DFT results

Task: estimate the r2SCANh result for cotunnite-type tin dichloride in Pnma.
Answer: theoretical min. direct gap 4.13 eV
Experimentally, it has a band gap of 3.9 eV (300 K, diffuse reflectance).

Q: What does HSE06 with spin-orbit coupling give for AgPd(IO3)3 in P-1 (on the r2SCAN structure)?
A: The theoretical min. direct gap is 3.31 eV.

Q: What does HSE06 with spin-orbit coupling give for CsSbSe2 in P21/c (on the r2SCAN+rVV10 structure)?
A: The theoretical min. direct gap is 2.16 eV.

Task: estimate the evGW0 result for the Ca-Mg-Bi compound CaMg2Bi2 in P-3m1 (on the r2SCAN+rVV10 structure).
Answer: theoretical min. direct gap 1.54 eV

Task: estimate the r2SCANh result for caesium silver indium chloride double perovskite.
Answer: theoretical min. direct gap 2.42 eV

Task: estimate the HSE06, corrected for spin-orbit coupling result for perite PbBiO2Cl.
Answer: theoretical min. direct gap 3.00 eV
In experiments on it, the optical gap is 2.45 eV (at an unstated temperature, by diffuse reflectance, on a powder).

Task: estimate the DFT-HSE06 result for Bi4GeTe7 in P-3m1 (on the r2SCAN+rVV10 structure).
Answer: theoretical min. direct gap 0.95 eV
When it is measured, the band gap is 0.21 eV (electrical resistivity).

Q: What does r2SCANh give for cubic calcium titanium trioxide?
A: The theoretical min. direct gap is 3.66 eV.
In experiments on CaTiO3 (orthorhombic perovskite, Pnma), the smallest direct gap is 3.5 eV (Gamma-Gamma, approximate).